[PET-OMat-S+D3(BJ) (machine-learned potential)] tungsten disulphide (space group P63/mmc) (remark: without LO-TO splitting): highest zone-center phonon = 436 cm-1 [expt.: highest zone-centre phonon 438 cm⁻¹ (at 300 K, by infrared reflectance, on a pressed pellet)]
[MACE-MPA-0 (machine-learned potential)] Ba3HfZr2O9 (space group P4/mmm): formation energy = -3.4 eV/atom
[r2SCAN] rock-salt vanadium monocarbide, +1.6% isotropic strain within the (001) plane: density of states within about 0.2 eV of the Fermi level = 0.562 states/eV per atom, mean Fermi velocity = 4.726 10⁵ m/s, energy relative to the unstrained cell = 10.20 meV/atom, mean in-plane stress, positive in tension = 10.89 GPa
[PBEsol] Ba3ZrTi2O9 (space group P4/mmm), +0.5% isotropic strain within the (001) plane: energy relative to the unstrained cell = 0.602 meV/atom, mean in-plane stress, positive in tension = 1.729 GPa